Computed values

According to HSE06@PBE, delafossite silver indium oxide (+3% biaxial strain in the (0001) plane) has a calculated band gap of 1.50 eV. Measurements on unstrained AgInO2 (α, delafossite, R-3m) find a band gap of 1.9 eV.

According to GGA-PBE, aluminum niobate (C2/c, no. 15) has a calculated band gap of 2.64 eV.

According to GW (G0W0 from PBE), zinc-blende GaAs (F-43m) (+1.5% biaxial strain in the (001) plane) has a calculated band gap of 1.09 eV. As measured, unstrained GaAs (sphalerite, F-43m) has a band gap of 1.43 eV (at Γ).

At the optB88-vdW level, MgGeN2 (R3m) (+0.75% biaxial strain in the (0001) plane) shows a calculated band gap of 0.00 eV. When MgGeN2 (Pna21) is measured, the band gap is 4.28 eV (film, optical transmittance).

At the r²SCAN level, lanthanum arsenide (Fm-3m, no. 225) (on the lattice of LaP) shows a calculated band gap of 0.00 eV.

According to HSE06@PBE, CuPt-ordered InAlP2 (R3m, no. 160) has a calculated band gap of 2.04 eV. In experiments on Al0.5In0.5P (alloy, F-43m), the smallest direct gap is 2.69 eV (film, 5 K).

At the GGA-PBEsol level, cubic cadmium fluoride (+2.25% biaxial strain in the (001) plane, other dimensions held) shows a calculated band gap of 2.75 eV. As measured, unstrained CdF2 (Fm-3m) has a band gap of 7.8 eV (an indirect gap, at an unstated temperature).

At the r²SCAN level, YNi2B2C (I4/mmm) (-3% biaxial strain in the (001) plane, other dimensions held) shows a calculated band gap of 0.00 eV. In experiments on unstrained YNi2B2C (I4/mmm), the band gap is 0 eV (a metal, no gap).

According to GGA-PBEsol, In4P3As (I-42m, no. 121) has a calculated band gap of 0.32 eV.

At the GW (G0W0 from PBE) level, beryllium telluride (F-43m, no. 216) (+2% uniaxial strain along [111]) shows a calculated band gap of 2.70 eV. Experiment gives unstrained BeTe (F-43m) a band gap of 2.8 eV.

At the AM05 level, VCr3 (Fm-3m, no. 225) shows a calculated band gap of 0.00 eV.

According to SCC-DFTB (tight binding), Ag (Fm-3m) (-2% biaxial strain in the (001) plane) has a calculated band gap of 0.00 eV. Experiment gives unstrained Ag (Fm-3m) a band gap of 0 eV (a metal, no gap).

According to WC, B1 sodium bromide has a calculated band gap of 4.05 eV. Measurements on it find a band gap of 7.7 eV (single crystal).

According to GGA-PBE, δ-AuSn (+1.6% biaxial strain in the (11-20) plane) has a calculated band gap of 0.00 eV. As measured, unstrained AuSn (B8_1, P63/mmc) has a band gap of 0 eV (a metal, no gap).

According to GW (G0W0 from PBE), c-boron arsenide (+3.6% uniaxial strain along [111]) has a calculated band gap of 1.65 eV. Experiment gives unstrained BAs (zincblende, F-43m) a band gap of 1.82 eV.

According to PBE+rVV10L, antiperovskite Ni3CdN has a calculated band gap of 0.00 eV.